crystal  space group  system  experiment  method  remark  result
Si, doped with 10^20.07 cm⁻³ B, grown at 800 °C  -  -  -  Ours   (r²SCAN)  -  common logarithm of the number of holes per cubic centimeter 20.07; acceptor depth 0.0274 eV; chemical-potential supersaturation 0.278 eV
RaBaO2  P-3m1, trigonal  -  -  LDA  -  net magnetic moment μ 0.00 Bohr magnetons per atom
CdUO4  Cmmm, orthorhombic  -  volume = 14.09 Å³/atom (diffraction)  r2SCAN  -  volume per atom 14.2 Å³/atom
Ba3Al8  I4/mmm, tetragonal  -  -  PBE  -  net magnetic moment μ 0.00 Bohr magnetons per atom
45% ZnTe-alloyed MgTe:Li (N_Li = 10^15.4 cm⁻³, T_growth = 600 °C, anion share = 1)  -  -  -  HSE (33% exact exchange) defect energies in mass action  -  common logarithm of the number of holes per cubic centimeter 15.38; log10 of the compensating charge concentration in cm⁻³ 12.26
pyrochlore-type PbTiO3  -  -  PbTiO3 (P4mm): density = 7.9 g/cm³ (single crystal)  r²SCAN+rVV10  -  ρ 7.55 g/cm³; formation energy with respect to competing phases 213 meV atom⁻¹; cohesive energy (E_coh) 5.70 eV atom⁻¹; D(EF) 0.41 per eV per atom
Pb5Mg2O12  C2/m, monoclinic  -  -  r²SCAN+rVV10  -  net magnetic moment μ 0.00 Bohr magnetons per atom
NaLuTe2  R-3m, rhombohedral  -  -  an optimally tuned hybrid (PBE-based)  -  tuned short-range Hartree–Fock exchange fraction 37.4 %; ⟨r²⟩ − ⟨r⟩² of the Wannier function used for tuning 3.10 Å²
CdIn2S4  I-4, tetragonal  -  CdIn2S4 (Fd-3m): band gap = 2.21 eV (300 K, indirect, reflectivity)  DD-RSH-CAM  -  calculated electronic band gap from the dielectric-dependent range-separated hybrid DD-RSH-CAM 3.11 eV
PtBeSi  Pnma, orthorhombic  -  -  r2SCAN  -  volume per atom 12.6 Å³/atom
Ni7B2  C2/c, monoclinic  -  -  r2SCAN  the magnetic order is undecided  maximum local magnetic moment 0.42 μ_B; net magnetization 0.08 T; absolute value of the spin polarization at EF 21 %; energy of the lowest non-ferromagnetic order relative to the ferromagnetic state -3 meV per magnetic atom
TiN-gated GaN with a 10-monolayer nitride barrier (layer sequence 8×Al, 2×Ga) and In in channel monolayer 5 at strain ε = −1%  -  -  -  Ours   (PBE)  planes in order from the GaN  buckling height of the least buckled nitride plane 0.59 Å; 2DEG depth 10.2 Å
RbY(SO4)2  P-3m1, trigonal  -  -  r2SCAN  -  net magnetic moment μ 0.00 Bohr magnetons per atom
RbTh4As5  R-3m, rhombohedral  (0001) surface  -  PBE  -  surface energy per unit area 0.40 J m⁻²
LiSi11BO24  P1, triclinic  -  -  PBEsol  -  volume per atom 20.7 Å³/atom
H3CO–Si(O)(O)–Si–SH surface dimer under −1% strain  -  -  -  r²SCAN ΔSCF with a full core hole  -  shift in 2p binding energy of the Si atom on the left 2.58 eV; 2p core-level shift (CLS) of the right-hand silicon atom 0.78 eV
AlSbO4  P-421m, tetragonal  -  -  r2SCAN  -  net magnetic moment μ 0.00 Bohr magnetons per atom
NV⁻ defect in diamond strained by (+0.6, +0.6, 0)%  -  -  -  VASP (HSE06)  -  fine-structure parameter D 3235 MHz; rhombic ZFS parameter 0.977 MHz
GaSe:Cd (N_Cd = 10^18.5 cm⁻³, T_growth = 900 °C, anion share = 1)  -  -  -  HSE06 defect energies  -  acceptor depth 0.256 eV
YScAu  Pnma, orthorhombic  -  -  r2SCAN  -  ρ 7.70 g/cm³; formation energy with respect to competing phases -22 meV atom⁻¹; cohesive energy (E_coh) 4.59 eV atom⁻¹; D(EF) 0.61 per eV per atom
Y2SiI  P-3m1, trigonal  -  -  r2SCAN  -  net magnetic moment μ 0.00 Bohr magnetons per atom
ordered IrIn0.2Ga0.8  P4/mmm, tetragonal  (001) surface, different surface termination  -  r2SCAN  -  surface energy per unit area 1.94 J m⁻²
ordered AgI0.5Cl0.5  R-3m, rhombohedral  -  -  r²SCAN+rVV10  -  ρ 6.47 g/cm³; formation energy with respect to competing phases 24 meV atom⁻¹; cohesive energy (E_coh) 2.72 eV atom⁻¹
SiC: 4H-SiC with 1 B, 2 C and 1 N added, and 1 Si removed, in charge state +1, structure e28de1  -  -  -  Ours   (PBEsol)  -  E − E_initial -2.35 eV
ordered Ga0.5Al0.5N  R3m, rhombohedral  -  -  HSE06+D3  -  volume per atom 10.6 Å³/atom
AcIrGaSn2  Cmcm, orthorhombic  (110) surface  -  RPBE  -  ΔE_CH3* (RPBE) 0.67 eV; C adsorption energy (RPBE) 3.33 eV; difference in adsorption energy (C minus CH3) calculated with the RPBE functional 2.66 eV
Ca3Y2Pd5  P4/mmm, tetragonal  -  -  r2SCAN  -  ρ 6.39 g/cm³; formation energy with respect to competing phases 10 meV atom⁻¹; cohesive energy (E_coh) 4.27 eV atom⁻¹; D(EF) 0.44 per eV per atom
Tl2Zn3Ga4S12  I-4, tetragonal  -  -  HSE06  -  calculated band gap 2.32 eV
ThSe  Fm-3m, cubic  -  -  r²SCAN, harmonic  -  r2SCAN frequency of the lowest optical mode at Γ (negative values denote imaginary frequencies) 185 1/cm; r2SCAN frequency of the highest-lying Γ phonon before the LO-TO correction 185 1/cm; lowest cell-doubling phonon frequency (r2SCAN, negative if imaginary) -38 1/cm; frequency of the leading phonon instability in r²SCAN (negative, 0 if no mode is unstable) -38 1/cm; highest phonon frequency calculated with r2SCAN 191 1/cm
Ca3ScGe4  Pm, monoclinic  -  -  the learned potential PET-MAD, at its own relaxed structure and not DFT's  -  equilibrium volume predicted by a machine-learned interatomic potential 23.12 Å³/atom; E_f (MLIP energies, MLIP-relaxed geometries) -0.744 eV atom⁻¹; formation energy with respect to competing phases, with relaxations and energies from the same ML interatomic potential 55 meV atom⁻¹
Pt/Ir(111) at 300 °C and 100 Pa  -  -  -  Ours   (PBE)  -  energy of the most favorable exchange with the second layer 0.48 eV; activation energy for O + H 0.85 eV; forward activation energy of the OH + H step 0.25 eV; log10 of the cleaning time in s -4.10
CaBeZnAs2  P2/m, monoclinic  -  -  r²SCAN+rVV10  -  E_form -0.76 eV atom⁻¹